First-principles data

r²SCAN predicts that L21 Fe2VSi has a volume per atom of 11.2 Å³/atom. Experimentally, it has a volume of 11.15 Å³/atom (diffraction). r²SCAN+rVV10 predicts that NiGa2Sb3 (No. 44) has a volume per atom of 26.3 Å³/atom. r²SCAN gives LiBrF4 (P4/nmm) a volume per atom of 16.8 Å³/atom. r²SCAN+rVV10 predicts that V2SiSe5 (No. 2) has a volume per atom of 23.0 Å³/atom. r²SCAN predicts that SrZnTe2 (P-421m) has a volume per atom of 33.1 Å³/atom. r²SCAN gives Ca5CAs2 (P21/c) a volume per atom of 25.1 Å³/atom. SCAN gives Be2NH (No. 166) a volume per atom of 7.0 Å³/atom. r²SCAN predicts that Hf2Ag3B3 (No. 63) has a volume per atom of 13.4 Å³/atom.